{"formula": "CaCu5-type LaCu5", "sg": "P6/mmm", "case": "neutral Cu interstitial, 36-atom cell, La-rich", "xc": "DFT-PBEsol", "E_form [eV]": 1.53}
{"formula": "bcc elemental iron", "sg": "Im3̄m", "lab value": "shear modulus = 78 GPa (polycrystal, 300 K), Young's modulus = 207 GPa (ingot iron), C11 = 237 GPa (bcc, 250 K), C12 = 141 GPa (α, single crystal), C44 = 118 GPa (bcc, single crystal, 298 K), Poisson's ratio = 0.3 (bcc)", "xc": "EAM (force field)", "Hill shear modulus [GPa]": 80.37, "modulus of elasticity (Hill average) [GPa]": 207.7, "elastic stiffness constant C11 [GPa]": 227.7, "elastic stiffness constant C12 [GPa]": 135.7, "elastic stiffness constant C44 [GPa]": 116.8, "ν_H": 0.292}
{"formula": "Nb₃Sb", "sg": "P4₂/mmc", "case": "Zr(Nb) (site 1 of 2), under -2.4% of biaxial strain in the (001) plane, 1 in 24", "xc": "DFT (r2SCAN)", "remark": "doubtful: it includes the strain energy of another functional's geometry", "substitutional energy [eV]": 0.37}
{"formula": "ordered Ba₀.₅Sr₀.₅RuO₃", "sg": "Imm2", "xc": "SCAN", "remark": "doubtful: it includes the strain energy of another functional's geometry", "formation energy from the elements [eV/atom]": -1.98}
{"formula": "ZrGeSi4N8", "sg": "Pm", "xc": "DFT-PBE", "calculated bandgap [eV]": 2.47}
{"formula": "Be₃ZnO₄ (010) surface", "sg": "Amm2", "case": "17.0 Å film", "xc": "DFT-PBE", "ionization potential [eV]": 6.54}
{"formula": "In₆As₅Sb", "sg": "Pm", "case": "v(In)× (site 3 of 6), 24-atom cell, from the pure elements", "xc": "DFT-PBE", "remark": "doubtful", "E_form [eV]": 3.09}
{"formula": "LaAgF₄ (112̄0) surface", "sg": "R3̄m", "case": "4.1 Å film", "xc": "DFT-PBEsol", "calculated direct gap E_g,dir [eV]": 3.745}
{"formula": "WSiC2", "sg": "P3m1", "case": "Cr substituting for W (site 1 of 2), 1 in 8", "xc": "vdW-DF-cx", "remark": "doubtful: it includes the strain energy of another functional's geometry", "substitutional energy [eV]": -0.15}
{"formula": "ordered Ge₀.₂Si₀.₈", "sg": "R3̄m", "xc": "DFT-PBE", "cell length a [angstrom]": 3.910, "lattice constant c [angstrom]": 47.86}
{"formula": "GaAl2N3", "sg": "Cm", "lab value": "GaAl2N3 (alloy, P63mc): band gap = 4.87 eV (film, optical transmittance and reflectance)", "xc": "hybrid DFT (HSE06)", "calculated largest spacing between adjacent energy levels near the Fermi level [eV]": 4.649, "calculated electronic gap between occupied and empty levels [eV]": 4.649}
{"formula": "ordered Ga₀.₅Al₀.₅N", "sg": "Pmc2₁", "case": "v(Al)×, 32-atom cell, from the pure elements", "xc": "PET-OMat-S+D3(BJ) (machine-learned potential)", "E_form [eV]": 9.79}
{"formula": "InGaAlAs3", "sg": "Imm2", "case": "(010) surface, 4.1 Å film", "xc": "DFT-PBEsol", "surface energy per unit area [J m⁻²]": 0.56}
{"formula": "PtZnGa₂Al₂ (010) surface", "sg": "R3m", "case": "4.2 Å film", "xc": "SevenNet-l3i5 (machine-learned potential)", "surface energy per unit area [J m⁻²]": 0.93}
{"formula": "ω-titanium (0001) surface", "case": "4.7 Å film", "lab value": "bulk Ti (hexagonal): band gap = 0 eV (a metal, no gap)", "xc": "DFT-PBEsol", "calculated bandgap [eV]": 0.00}
{"formula": "ordered CdSe₀.₅Te₀.₅", "sg": "P4/nmm", "xc": "DFT-PBEsol", "density of electronic states g(E) within roughly 0.2 eV on either side of the Fermi level [states/eV per atom]": 0.324}
{"formula": "zirconium silicon sulfide", "sg": "P4/nmm", "case": "Bᵢ×, 24-atom cell, from the pure elements", "xc": "PET-OMat-S (machine-learned potential)", "E_form [eV]": 2.95}
{"formula": "ordered Ta₀.₇₅Nb₀.₂₅C", "sg": "P6̄m2", "case": "Cl(C) (next to 5 Ta), 1 in 16", "xc": "DFT (r2SCAN)", "density of electronic states g(E) within roughly 0.4 eV on either side of the Fermi level [states/eV per atom]": 0.364}
{"formula": "α-germanium", "lab value": "volume = 22.64 Å³/atom (298 K, diffraction)", "xc": "DFT-PBE", "V/N [Å³/atom]": 23.9}
{"formula": "HfTiO4", "sg": "Pmn21", "case": "Sb substituting for Ti, 1 in 4", "lab value": "HfTiO4 (orthorhombic, Pbcn): optical gap = 3.42 eV (film, annealed, indirect allowed transition, XPS Hf:Ti 0.38:0.62, optical absorption)", "xc": "PBE0", "calculated largest spacing between adjacent energy levels near the Fermi level [eV]": 2.401, "calculated electronic gap between occupied and empty levels [eV]": 2.371, "total magnetic moment per cell [μB]": 1, "maximum atom-resolved spin moment [μB]": 0.259}
{"formula": "Ta4NbN5", "sg": "P-6m2", "case": "Zr substituting for Nb, 1 in 4", "xc": "SevenNet-0 (machine-learned potential)", "substitutional energy [eV]": -0.79}
{"formula": "ordered In₀.₇₅Ga₀.₂₅Se", "sg": "I422", "xc": "DFT-PBEsol", "calculated density [g/cm³]": 5.986, "avg. NN distance r_NN [angstrom]": 2.789, "mean In–neighbor distance (4 nearest neighbors) [angstrom]": 2.846, "mean Ga–neighbor distance (4 nearest neighbors) [angstrom]": 3.303}
{"formula": "ordered LiTa₀.₅Nb₀.₅O₃", "sg": "R3", "xc": "DFT (r2SCAN)", "hole conductivity effective mass (directional harmonic mean) [m₀]": 1.995}
{"formula": "ordered In₀.₆Ga₀.₄As₀.₆Sb₀.₄", "sg": "R3m", "xc": "DFT (r2SCAN)", "cell length a [angstrom]": 4.329, "lattice constant c [angstrom]": 53.17, "calculated density [g/cm³]": 5.498, "avg. NN distance r_NN [angstrom]": 2.606, "shortest nearest-neighbor distance [angstrom]": 2.460}